Computed values

crystal, symmetry, theory, calculated electronic band gap [eV], experiment
Cs2GeCl6, Fm-3m, HSE06@PBE, 3.51, -
delafossite copper gallium oxide, R-3m, HSEsol, 2.40, "band gap 2.55 eV (powder, optical absorption)"
indium phosphide, -, GW (G0W0 from PBE), 1.29, band gap 1.42 eV (Varshni fit to 0 K)
SrSb, P-62m, LDA, 0.00, -